* CaAgTeI (space group R-3m): PET-OMat-S+D3(BJ) (machine-learned potential) formation energy -1.15 eV per atom
* TeO₂ (space group Fdd2): HSE06 theoretical smallest direct gap 5.270 eV [experiment: TeO2 (alpha-TeO2 (paratellurite), P41212): smallest direct gap 3.79 eV (powder, diffuse reflectance spectroscopy)]
* K2Cd2OSe2 (space group C2/m), -3% biaxial strain in the (010) plane: HSE06 theoretical band gap 2.40 eV
* LiGaSnS4 (space group I-4): r²SCAN+SOC hole mass (harmonic mean over directions) 0.741 m_e
* In4BP5 (space group R3m), on the lattice of Ga4BP5: PET-OMAD-S (machine-learned potential) lowest optical phonon at the zone centre (negative if imaginary) -46.81 cm⁻¹
* InGa₃Al₄As₈ (space group R3m): r²SCAN (remark: without LO-TO splitting) highest zone-center phonon frequency 387 cm⁻¹
* Mg₄Mn₄Sn₃Ge (space group I4mm): LDA (remark: doubtful: it includes the strain energy of another functional's geometry) formation energy 0.12 eV per atom
* TiAg (space group Pmma): r²SCAN lattice constant a 4.659 Å, lattice constant b 2.905 Å, lattice constant c 5.069 Å, density 7.537 g/cm³, mean distance to the nearest neighbour 2.864 Å, shortest distance from Ag to its first shell of neighbours 2.858 Å
* Co₂InGe₂ (space group P-3m1): PET-OMat-S (machine-learned potential) formation energy -0.05 eV per atom
* AuNbF₆ (space group Fm-3m): HSE06 volume 21.8 Å³ per atom
* SrCaRh₄Sn₄ (space group Cmmm), [001] axis strained uniaxially by +3%: HSE12s density of states within about 0.2 eV of the Fermi level 0.344 states/eV per atom, energy relative to the unstrained cell 7.629 meV/atom, uniaxial stress, positive in tension 3.362 GPa
* Ga4PAs2Sb (space group R3m): MACE-MPA-0 (machine-learned potential) volume 24.4 Å³ per atom
* Ba₂LaRuO₆ (space group R-3), [0001] axis strained uniaxially by -1%: r²SCAN (remark: not the ground state) theoretical band gap 1.00 eV
* CuZnGe (space group F-43m), in the unit cell of AuZnGe: PBEsol (remark: without LO-TO splitting) highest zone-center phonon frequency 138 cm⁻¹
* BaCuAs (space group P6₃/mmc): vdW-DF3-opt1 volume 24.5 Å³ per atom
* Ta₃Mo₂ (space group R-3m): SevenNet-0 (machine-learned potential) lowest optical phonon at the zone centre (negative if imaginary) 88.03 cm⁻¹
* fcc Pt: LDA density of states within about 0.2 eV of the Fermi level 1.721 states/eV per atom, mean Fermi velocity 4.475 10⁵ m/s
* GaAl₂PAs₂ (space group I-4m2), +2.4% (001) biaxial strain: HSE06 theoretical band gap 1.89 eV
* Y₄SiGe₃ (space group Cm): revTPSS (remark: doubtful: it includes the strain energy of another functional's geometry) energy of mixing from YSi and YGe in the Cmcm structure 3.766 meV/atom
* In₃Ga₃As₂Sb₄ (space group Pmm2): r²SCAN lattice constant a 4.377 Å, lattice constant b 4.377 Å, lattice constant c 18.64 Å, density 5.536 g/cm³, mean distance to the nearest neighbour 2.656 Å
* ScPdAg (space group Cmcm): r²SCAN volume 17.5 Å³ per atom
* B₂PSb (space group R3m), +3% (0001) biaxial strain: LDA theoretical band gap 0.55 eV
* HfPb₂GeO₈ (space group Imm2): PBEsol lowest optical phonon at the zone centre (negative if imaginary) 42.01 cm⁻¹, mean lattice thermal conductivity at 300 K 7.931 W/(m K), mean lattice thermal conductivity at 300 K with a single isotope of each element 7.960 W/(m K)
* Y2ZrP3 (space group Fmmm): optB86b-vdW density of states within about 0.4 eV of the Fermi level 0.286 states/eV per atom